Calculated properties

[WC] Mo (Im-3m), (110) surface, 20.1 Å film (remark: doubtful: it includes the strain energy of another functional's geometry): surface energy = 3.2 J m⁻² [lab value: Mo (bcc, Im-3m): mean surface energy = 2.2 J/m²]
[rev-vdW-DF2] BaPtSi3 (I4mm), Pt-site Ir, site fraction 1/5: near-Fermi-level density of states (DOS, window half-width ≈ 0.4 eV) = 0.308 states/eV per atom
[PET-OMAD-S (machine-learned potential)] TiTaRu4Al2 (R-3m): elastic stiffness coefficient c44 = 116.6 GPa, ν (Hill average) = 0.278, longitudinal acoustic velocity (polycrystalline average) = 6.024 km/s, aggregate shear-wave velocity VS = 3.342 km/s, θD from elastic constants = 460.0 K
[RPBE] GaAl4As5 (Imm2), (100) surface, 6.1 Å film: electron affinity (EA) = 4.8 eV
[rVV10] BN (P-6m2): lattice parameter along the a axis = 2.516 Å, ρ = 2.268 g/cm3, mean nearest-neighbour distance = 1.453 Å, average bond length from B to its 3 closest atoms = 1.453 Å [lab value: a = 2.504, c = 6.661 Å (α, hexagonal); BN (c-BN, F-43m): density = 3.487 g/cm³ (298 K)]
[r2SCAN] LaYO3, (010)-cut slab, ≈8-Å-thick layer with the outermost La substituted by Lu, indices in the ordered crystal's lattice basis: electron affinity (EA) = 1.7 eV
[PBEsol] Ag3O4 (P21/c), Ag-site Au (site 2 of 2), x_Au = 16.7% (remark: doubtful): b-axis length = 9.102 Å, avg. dopant–NN distance (4 neighbors) = 1.990 Å, change in cell volume per atom = 1.153 %
[r2SCAN] PtNiAl2 (I4/mmm), Pt-site Ga, site fraction 1/8: substitution energy = 2.6 eV
[r²SCAN+SOC] MgHgSeTe (R3m), Se-site Sb, site fraction 1/7 (remark: doubtful: it includes the strain energy of another functional's geometry): substitution energy = 2.3 eV
[PBEsol+D3(BJ)] SnSSe (C2/m) (remark: doubtful): electron effective mass m* = 0.29 m_0
[HSE06@PBE] (11-20)-oriented Cd2SSe surface (P3m1), 6.4 Å thick: electron affinity (EA) = 3.9 eV
[PBE+D3(BJ)] Re3Se4Cl (P-1), sheet, 1 layer: E_vac − E_VBM = 6.3 eV
[PBE] Mg2SnCdSe4 (P4/mmm), Se-site Cl (next to 4 Cd and 2 Mg), x_Cl = 12.5% (remark: doubtful): near-Fermi-level density of states (DOS, window half-width ≈ 0.4 eV) = 0.168 states/eV per atom
[PW91] TiO2(B): calculated Eg = 2.7 eV [lab value: band gap = 3.0 eV (TiO2 (B), n-type)]
[revPBE] (11-20)-oriented RhCo surface (P-6m2), 4.0 Å thick: calculated Eg = 0.0 eV
[LDA] 2H-MoSe2 (P63/mmc): calculated width of the largest electronic gap close to EF = 0.701 eV, calculated highest occupied to lowest unoccupied eigenvalue gap = 0.701 eV [lab value: band gap = 1.1 eV (layer-type)]
[PBEsol] YScInN3 (P3m1), neutral antisite In on the Y sublattice, 24-atom cell, μi = μi(pure element): formation energy E_f = 3.9 eV
[HSE06] W2S3Se (P2/m), sheet, 2 layers: calculated Eg = 1.9 eV
[PBEsol] fcc Sn: average volume per atom = 26 A^3/atom [lab value: Sn (I41/amd): volume = 27.06 Å³/atom (298 K, diffraction)]
[PET-OMat-S+D3(BJ) (machine-learned potential)] Sb2SSeTe (R3m), Sn substituting for Sb (3-fold site), 1 in 14: substitution energy = -0.4 eV
[PBE] (10-11)-oriented 3R-CaSi2 surface, 9.7 Å thick: near-Fermi-level density of states (DOS, window half-width ≈ 0.2 eV) = 0.538 states/eV per atom
[LDA] 2H-WS2 (P63/mmc), sheet, 1 layer: calculated Eg = 2.0 eV [lab value: WS2 (P63/mmc): band gap = 2.56 eV (film, 1 layer, UPS and inverse photoemission)]
[PBEsol] geikielite (MgTiO3) (R-3), neutral Ti vacancy defect, 40-atom host supercell: net spin magnetization integrated over the cell = 4.001 Bohr magnetons, highest spin moment of any atom = 0.574 Bohr magnetons
[PBE0@PBE] AlTaO4 (C2/m): calculated Eg = 6.7 eV